Simulation summary

V3Se4 in C2/m, #12; r2SCAN+rVV10; volume 19.1 A^3/atom; vs measured: volume = 18.24 Å³/atom (diffraction)
V3Ti in Fm-3m, #225; r2SCAN; volume 14.9 A^3/atom
V3Sr2O9 in Cc, #9; HSE06; volume 13.3 A^3/atom
Al2La2SrO7 in Cmmm, #65; r2SCAN+rVV10; volume 11.8 A^3/atom
Zr4Cr4Si7 in I4/mmm, no spin; r2SCAN; volume 14.8 A^3/atom
Ta2TiB4 in Immm, #71; r2SCAN; volume 10.1 A^3/atom
Tl2YBa in P4/mmm, #123; r2SCAN; volume 32.4 A^3/atom
VLa3O6 in Cmc21, #36; HSE06; volume 15.9 A^3/atom
La3Th3Si4 in Amm2; r2SCAN; volume 26.7 A^3/atom
anti-K2NiF4-type Ca4As2O; r2SCAN+rVV10; volume 22.4 A^3/atom
Na4P4O12·4H2O in P-1; r2SCAN+rVV10; volume 11.1 A^3/atom; vs measured: volume = 11.60 Å³/atom (diffraction)
HP-Bi2O3 in P31c; HSE06; volume 16.3 A^3/atom; vs measured: Bi2O3 (P-421c): volume = 16.88 Å³/atom (diffraction)
Ag2Ta in P6/mmm, #191; r2SCAN; volume 17.0 A^3/atom
SnGaO3 in P-31m, #162; r2SCAN; volume 14.7 A^3/atom
FeSb2O4 in P42/mbc, #135; r2SCAN+U; volume 16.0 A^3/atom; vs measured: volume = 15.58 Å³/atom (diffraction)
GaAuI4 in P2/c, #13; optB86b-vdW; volume 39.5 A^3/atom
Sn2Zn2SbAs3 in C2, #5; r2SCAN+rVV10; volume 26.4 A^3/atom
A-site-ordered perovskite Fe4Cu3EuO12; r2SCAN; volume 9.8 A^3/atom; vs measured: volume = 9.87 Å³/atom (300 K, diffraction)
Heusler SnPd2Sc in Fm-3m, #225; r2SCAN; volume 17.5 A^3/atom; vs measured: volume = 17.19 Å³/atom (diffraction)
CoRu3 in P63/mmc; r2SCAN; volume 12.8 A^3/atom
Ca3SrO4 in Pm-3m, #221; r2SCAN; volume 14.7 A^3/atom
ZnMg2Se2S in Cmc21, #36; r2SCAN; volume 23.9 A^3/atom
RuLuGe in P-62m, #189; r2SCAN; volume 17.4 A^3/atom; vs measured: RuLuGe (Pnma): volume = 17.81 Å³/atom (diffraction)
Sn3Ti2 in Cmce, #64; r2SCAN; volume 21.0 A^3/atom
Pt2Te3 in R-3m; optB86b-vdW; volume 24.1 A^3/atom; vs measured: volume = 23.54 Å³/atom (diffraction)
In3Sc7N2 in Cmmm, #65; r2SCAN; volume 18.6 A^3/atom
Ga4Co3Mn in I4/mmm, #139; r2SCAN; volume 12.3 A^3/atom
Ba2SiSe3S in P21/m; r2SCAN+rVV10; volume 29.3 A^3/atom
Cu5Ba10O17 in P-1, #2; r2SCAN; volume 16.3 A^3/atom
magnesium ditelluride (MgTe2) in P-3m1, #164, no spin; rev-vdW-DF2; volume 29.0 A^3/atom; vs measured: MgTe2 (Pa-3): volume = 28.89 Å³/atom (diffraction)
sodium orthoantimonate (Na3SbO4) in P2/c, #13; r2SCAN; volume 12.1 A^3/atom; vs measured: volume = 12.21 Å³/atom (diffraction)
ZnCd2Hg2Te5 in I-4m2, #119; r2SCAN+rVV10; volume 33.3 A^3/atom